Calculated properties

monoclinic Cr1 F5 In2 (C2/m) by r²SCAN+U+rVV10 -> net magnetic moment μ 0.0 μB per atom
tetragonal Gd1 O8 Sm1 V2 (I-4m2) by r²SCAN -> Nv at 300 K 4.3e+20 cm⁻³, energy separation to the next valence band of the same spin 0.00 eV, E_VBM − E_VBM(opposite spin) 0.01 eV
hexagonal Al1 Co5 (P-62m) by r²SCAN -> d ln M/d ln V 0.66, bulk modulus B 199 GPa
monoclinic S1 Se1 Sr4 Te2 (P2/m) by r²SCAN+rVV10 -> average volume per atom 33 A^3/atom
Ba2In4GaSn3 (P-4m2) by r²SCAN -> imaginary part of the interband dielectric function at 3 eV 15, imaginary part of the interband dielectric function at 5 eV 4.5
tetragonal Cl8 Ga2 Li1 Na1 (I-4m2) by HSE -> theoretical band gap 5.7 eV
rhombohedral Ba1 Mn1 O8 Se2 (R-3) by r²SCAN+U shifted to the HSE06 gap -> direct optical absorption onset E_onset at 1 μm⁻¹ 4.89 eV, theoretical offset of the absorption onset above the band gap 0.91 eV, direct optical absorption onset E_onset at 10 μm⁻¹ 5.52 eV, linear absorption coefficient (direct transitions, 589 nm) 0.00 per μm, maximum theoretical PV efficiency for a 0.5-micrometer-thick absorber (direct absorption only) 0.0 %
orthorhombic phosphorus (Amm2) by r²SCAN+rVV10 -> electron effective mass along a 0.38 mₑ, electron effective mass me* along the c direction 0.62 mₑ, effective mass of electrons along the crystallographic b axis 0.76 mₑ; vs experiment: P (black phosphorus, Cmce): electron mass 0.362 m_e (single crystal, cyclotron mass, field perpendicular to ab plane, 1.3-3.2 meV, cyclotron resonance); P (orthorhombic black phosphorus, Cmce): electron mass 0.047 m_e (single crystal, along c, time-resolved ARPES)
ErOsB4 (Pbam) by r²SCAN -> closest B–B contact distance 1.72 Å, nearest-neighbour Os–B distance 2.24 Å, nearest-neighbour Er–B distance 2.63 Å
Sc2CoSi2 (Pbam) by r²SCAN with spin–orbit coupling -> MAE/V 0.13 MJ/m³, MAE 0.066 meV per magnetic atom
rhombohedral Ir1 Pd2 Sc4 (R-3m) by r²SCAN -> Fermi-level DOS projected onto Sc 3d orbitals (per eV per Sc atom) 0.36, Fermi-level DOS projected onto Ir 5d orbitals (per eV per Ir atom) 0.071, Fermi-level DOS projected onto Pd 4d orbitals (per eV per Pd atom) 0.072
rhombohedral Bi1 Nb1 O6 Ra2 (R-3) by r²SCAN shifted to the HSE06 gap with spin–orbit coupling -> long-wavelength refractive index 2.30, ε_inf 5.28, n(589 nm) 2.41, static electronic birefringence 0.003, birefringence (λ = 589 nm) 0.002, Abbe value 13
trigonal Ca1 Ga2 La1 Zn2 (P-3m1) by r²SCAN -> nearest-neighbour Zn–Ga distance 2.58 Å, nearest-neighbour Ca–Zn distance 3.16 Å, nearest-neighbour La–Ga distance 3.24 Å
CaAg2SnSe4 (I222) by r²SCAN+rVV10 -> nearest-neighbour Sn–Se distance 2.54 Å, nearest-neighbour Ag–Se distance 2.56 Å, nearest-neighbour Ca–Se distance 3.00 Å
tetragonal As2 Ni9 Ti1 (P4/mmm) by r²SCAN -> net magnetic moment μ 0.1 μB per atom
Sc2PdAl8 (P4/mmm) by r²SCAN -> real relative permittivity (n² − k²) at 633 nm 8.3, imaginary part of the relative permittivity at 633 nm 28
rhombohedral F1 P1 Si1 (R3m) by HSE -> theoretical lowest direct bandgap 3.60 eV, theoretical band gap with SOC 3.33 eV
cubic Co2 Fe1 Ir1 (Fm-3m) by r²SCAN -> λ_dip (reflectance) 440 nm, minimum reflectance of the dip 54 %
tetragonal Cd3 Sr5 (I4/mcm) by r²SCAN -> net magnetic moment μ 0.0 μB per atom
monoclinic Mo4 Nb4 Ta3 (C2/m) by r²SCAN -> spectral width of the hyperbolic regime 0.00 eV, average interband ε₂ between 800 and 2500 nm 39
tetragonal Bi2 Mg1 Ni2 Ti1 (I-42d) by r²SCAN -> mean atoms-in-molecules (AIM) charge on Mg 1.60 e, mean atoms-in-molecules (AIM) charge on Ti 1.36 e, mean atoms-in-molecules (AIM) charge on Ni -0.89 e, mean atoms-in-molecules (AIM) charge on Bi -0.59 e
rhombohedral Cu3 Sc1 Te3 (R-3) by r²SCAN -> me* 1.10 mₑ
tetragonal Fe1 Ga2 Ir4 Ni1 (P4/mmm) by r²SCAN -> magnetic moment at the Fe site 3.42 Bohr magnetons, magnetic moment at the Ni site 1.08 Bohr magnetons, magnetic moment at the Ir site 0.51 Bohr magnetons
Ta5As4 (I4/m) by r²SCAN -> mean atoms-in-molecules (AIM) charge on Ta 0.89 e, mean atoms-in-molecules (AIM) charge on As -1.11 e
KSc(C2O4)2·2H2O (P6222) by r²SCAN+rVV10 -> mean atoms-in-molecules (AIM) charge on K 0.90 e, mean atoms-in-molecules (AIM) charge on Sc 2.18 e, mean atoms-in-molecules (AIM) charge on H 0.62 e, mean atoms-in-molecules (AIM) charge on C 1.75 e, mean atoms-in-molecules (AIM) charge on O -1.25 e
tetragonal Ca1 La1 N1 O1 (P4/mmm) by r²SCAN -> electron occupation of the 2p subshell per nitrogen atom 4.2, nitrogen 2p band centre (filled states only, valence band top at zero) -1.66 eV
monoclinic Ag3 Br8 K2 (C2/m) by r²SCAN+rVV10 -> electron occupation of the 3p subshell per potassium atom 6.0, centroid of the occupied K 3p PDOS (EF = 0) -12.76 eV, electron occupation of the 4d subshell per silver atom 9.6, centroid of the occupied Ag 4d PDOS (EF = 0) -3.57 eV, electron occupation of the 4p subshell per bromine atom 5.5, centroid of the occupied Br 4p PDOS (EF = 0) -2.25 eV
monoclinic Ba1 Ca2 F8 (C2/m) by r²SCAN -> density 3.79 g/cm^3
tetragonal Al8 Ce1 Mn4 (I4/mmm) by r²SCAN -> Fermi-level DOS projected onto Ce 5d orbitals (per eV per Ce atom) 0.28, Fermi-level DOS projected onto Ce 4f orbitals (per eV per Ce atom) 2.24, Fermi-level DOS projected onto Mn 3d orbitals (per eV per Mn atom) 0.50, Fermi-level DOS projected onto Al 3p orbitals (per eV per Al atom) 0.13
cubic Ag1 Br6 Fr2 La1 (Fm-3m) by r²SCAN+rVV10 shifted to the HSE06 gap -> long-wavelength refractive index 1.82, ε_inf 3.31, n(589 nm) 1.86, Abbe value 32, direct optical absorption onset E_onset at 1 μm⁻¹ 5.13 eV, theoretical offset of the absorption onset above the band gap 0.60 eV
rhombohedral B2 Mg1 O6 Zr1 (R-3) by r²SCAN -> elastic stiffness constant C11 319 GPa, elastic stiffness constant C12 102 GPa, elastic stiffness constant C13 84.9 GPa, elastic stiffness constant C33 199 GPa, elastic stiffness constant C44 71.1 GPa, elastic stiffness constant C14 24.0 GPa
Sc2Ru12Si7 (P-6) by r²SCAN -> Bader volume averaged over Sc sites 11.3 Å³, Bader volume averaged over Ru sites 16.8 Å³, Bader volume averaged over Si sites 11.0 Å³